DFT results

compound, symmetry, case, method, remark, result, expt.
ScIn2GaO6, #187, -, PBE, -, volume 13 A^3/atom, -
rock-salt hafnium(IV) carbide, -, -, PBE, without LO-TO splitting, top zone-centre optical mode 425 cm^-1, -
Fe2SeS, #26, -, r2SCAN, -, computed energy band gap 0.0 eV, -
gadolinium(III) nitride (GdN), #225, under 4 GPa, PBE, -, electronic density of states near the Fermi level (within about 0.2 eV) 0.050 states/eV per atom; electron spin polarization in an energy window around E_F 78.54 %; maximum local spin moment 7.123 μ_B, "GdN (Fm-3m): ordered moment 7 μB (film, 79.4 nm, for Gd, SQUID saturation magnetisation)"